Simulation summary

formula, space group, case, functional, remark, volume per atom [A^3/atom], measured
Mo3Nb4W, I4/mmm, "I4/mmm site ordering, fraction of unlike pairs = 42%", r²SCAN, -, 16.7, -
Fe4W, I4/m, -, GGA-PBEsol, doubtful, 11.1, -
cubic NbO3Sr, -, at 15 GPa, optB86b-vdW, -, 12.5, NbO3Sr (Pnma) at ambient pressure: volume 13.07 Å³/atom (diffraction)
Br4InOW, C2/m, biaxially strained by -3% in the (100) plane, rev-vdW-DF2, -, 24.8, -